Simulation summary

- Rh3NiGa2 (P-3m1), -3% uniaxial strain along [1-100]: MACE-MPA-0 (machine-learned potential) E_strain 6.739 meV/atom, uniaxial stress σ (positive in tension) -5.731 GPa
- tetragonal Hf2Si (I4/mcm), -1.5% uniaxial strain along [100]: DFT (r2SCAN) density of states within about 0.2 eV of the Fermi energy 0.364 states/eV per atom, E_strain 3.231 meV/atom, uniaxial stress σ (positive in tension) -3.658 GPa
- triclinic Ge4RuP4 (P1), -2.25% uniaxial strain along [100], other dimensions held: MVS hole effective mass (harmonic mean over directions) 0.992 m_0
- rhombohedral KAg2PCl6 (R3), +1% biaxial strain in the (0001) plane: hybrid DFT (HSE06) calculated min. direct gap 3.926 eV, E_strain 0.111 meV/atom, ⟨σ∥⟩ (tension positive) 0.081 GPa
- La2Pt2Ag (Cmmm): DFT (PBEsol) atomic volume 23.9 Å3/atom
- orthorhombic Mg3TaSe4 (Cmmm): MACE-MPA-0 (machine-learned potential) (remark: without LO-TO splitting) highest phonon wavenumber at q = 0 (without LO–TO splitting) 253 cm-1
- trigonal TaVSi3C5 (P3m1): PET-OMat-S (machine-learned potential) atomic volume 11.5 Å3/atom
- cubic MgHfNi4 (F-43m): optB86b-vdW atomic volume 13.0 Å3/atom
- orthorhombic K2Zn3Cd5P2As4 (Fmm2): DFT (r2SCAN) hole effective mass (harmonic mean over directions) 0.246 m_0
- In5Ga2P5As2 (Imm2): SevenNet-0+D3(BJ) (machine-learned potential) lowest zone-center optical phonon frequency (negative if imaginary) 33.34 cm-1
- Ti3HfO (Pm-3m): r2SCAN+SOC density of states within about 0.2 eV of the Fermi energy 0.673 states/eV per atom
- orthorhombic CO2 (Pbcn): rVV10 atomic volume 14.2 Å3/atom; vs experimental value: CO2 (Pa-3): volume 14.82 Å³/atom (150 K, diffraction)